Simulation summary

Task: estimate the DFT-r2SCAN result for GdZrAs in I4/mmm.
Answer: volume 22.6 Å³/atom

When SrFeO3 (perovskite, Pm-3m) is measured, the density is 5.488 g/cm³ (from unit-cell volume).
Q: What does DFT-r2SCAN give for SrFeO3 in #166?
A: The density is 5.45 g/cm³ and the cohesive energy is 5.24 eV/atom.

Task: estimate the DFT-r2SCAN result for ScRhSiH in #62.
Answer: net magnetic moment 0.00 μB/atom

Task: estimate the DFT-r2SCAN result for Na3Fe5O8 in #81.
Answer: net magnetic moment 0.19 μB/atom

Task: estimate the a Pourbaix diagram (r2SCAN, with tabulated energies of ions and oxides) result for WC-type VN (pH: 7).
Answer: driving force to decompose in water at pH 7 and 1.23 V 3.30 eV per atom, share of its atoms other than O and H that dissolve or leave as gas at pH 7 and 1.23 V 100 % and volume of the solids with oxygen that it turns into at pH 7 and 1.23 V, over its own 0.0

Q: What does DFT-r2SCAN give for CsSnH3 in #160?
A: The density is 3.69 g/cm³, the energy above competing phases is 53 meV/atom and the cohesive energy is 2.31 eV/atom.

Task: estimate the DFT-r2SCAN result for Ca2AsCl in #166.
Answer: shear modulus 21 GPa and Young's modulus 53 GPa

Q: What does HSE06+D3 give for SO3I3Cl in #4?
A: The calculated band gap is 2.51 eV.

Q: What does r2SCAN+rVV10 give for TlCo3TeO8 in #166?
A: The bulk modulus is 68 GPa.

Task: estimate the r2SCAN+U result for SrCr4O6 in #11 (remark: the magnetic order is undecided).
Answer: net magnetic moment 0.00 μB/atom

Task: estimate the DFT-r2SCAN result for Re3PS3 in R-3.
Answer: formation energy -0.46 eV/atom

Q: What does DFT-r2SCAN give for Li4CuF7 in F-43m?
A: The largest atomic moment is 1.25 μB, the magnetisation is 0.00 T and the lead of parallel spins over the best other order is -4 meV per magnetic atom.

Task: estimate the DFT-r2SCAN result for CaHgZn in #194.
Answer: calculated band gap 0.00 eV

Task: estimate the r2SCAN+rVV10 result for CsYTe2 in #166.
Answer: formation energy -1.67 eV/atom

Task: estimate the RPBE against the same mixture result for MgBe2H6 in #72 (compare: mixture).
Answer: energy in RPBE above the mixture of its competing phases 7 meV per atom

Q: What does DFT-r2SCAN give for WOs5B2 in P-6m2?
A: The volume is 12.4 Å³/atom.

When SrF2 (Fm-3m) is measured, the formation enthalpy is -1216.3 kJ/mol (298 K).
Q: What does r2SCAN0 give for SrF2 in P-62m?
A: The formation energy is -4.28 eV/atom.

Q: What does r2SCAN+rVV10 give for O3-type NaCrS2?
A: The formation energy is -1.28 eV/atom.

Q: What does DFT-r2SCAN give for Y2CrRu3 in #194?
A: The net magnetic moment is 0.00 μB/atom.

Task: estimate the DFT-r2SCAN result for Mn2Co3CuAl2 in #224.
Answer: largest atomic moment 3.29 μB, magnetisation 1.21 T, size of the spin polarisation at Fermi level 63 % and lead of parallel spins over the best other order 79 meV per magnetic atom

Q: What does DFT-HSE06 give for Lu2GaAlO6 in Ibca?
A: The volume is 11.6 Å³/atom.

Q: What does DFT-r2SCAN give for CsCd4As3 in #123?
A: The density is 5.97 g/cm³, the energy above competing phases is -18 meV/atom and the cohesive energy is 2.06 eV/atom.

Task: estimate the DFT-HSE06 result for CaMn2O4 in Fddd.
Answer: calculated band gap 3.72 eV

Q: What does r2SCAN+rVV10 give for NaTlSi2O4(OH)4 in #1?
A: The formation energy is -1.82 eV/atom.